Benchmark for tolbachite (CuCl2) (C2/m)

Cohesive energy. Experiment gives 192.4 kcal/mol, or 2.781 eV per atom (298 K). Calculations give 3.06 eV/atom with r2SCAN+rVV10 and 2.92 eV/atom with r2SCAN.

Curie-Weiss temperature. In the lab it is -109 K (magnetic susceptibility). Calculations give -5.8 K with r2SCAN+U+rVV10.

Formation energy. Measurements give -220.1 kJ/mol, or -0.7604 eV/atom (formation enthalpy, 298 K). Calculations give -0.7 eV/atom with rVV10, -0.733 eV/atom with LDA, -0.558 eV/atom with PBEsol, -0.933 eV/atom with LAK, -0.74 eV/atom with PET-OMATPES (a learned potential that was trained on r2SCAN), at its own relaxed structure and not DFT's, -0.586 eV/atom with SevenNet-0+D3(BJ) (machine-learned potential), -0.736 eV/atom with HSE06, -0.637 eV/atom with rev-vdW-DF2, -0.559 eV/atom with PBE+D3(BJ), -0.917 eV/atom with r2SCAN0, -0.642 eV/atom with BEEF-vdW, with its ensemble's spread, -0.755 eV/atom with r2SCAN, -0.74 eV/atom with PBE0 and -0.562 eV/atom with PBE.

Static dielectric constant. In the lab it is 10 (at 3 MHz). Calculations give 5.92 with r2SCAN+rVV10 and HSE06.

Density. In the lab it is 3.39 g/cm³ (293 to 298 K). Calculations give 3.456 g/cm³ with PBE+D3(BJ), 3.44 g/cm³ with r2SCAN+D4, 3.25 g/cm³ with r2SCAN, 3.484 g/cm³ with r2SCAN+D3(BJ), 3.52 g/cm³ with HSE06+D3, 3.472 g/cm³ with rev-vdW-DF2, 3.51 g/cm³ with r2SCAN+rVV10 and 3.52 g/cm³ with r2SCAN+U+rVV10.

Volume. Experiment gives 21.92 Å³/atom (diffraction). Calculations give 26.73 Å³/atom with HSE06, 21.3 Å³/atom with vdW-DF3-opt2, 26.58 Å³/atom with PBE0, 21.7 Å³/atom with PBE+D3, 22.86 Å³/atom with r2SCAN, 21.54 Å³/atom with optB86b-vdW, 19.23 Å³/atom with LDA, 23.75 Å³/atom with MS2, 21.99 Å³/atom with MACE-MPA-0+D3(BJ) (machine-learned potential), 21.52 Å³/atom with vdW-DF-cx, 27.94 Å³/atom with PBE, 28.03 Å³/atom with MACE-MPA-0 (a learned potential that was trained on PBE), at its own relaxed structure and not DFT's, 22.29 Å³/atom with PBEsol and 22.39 Å³/atom with SCAN.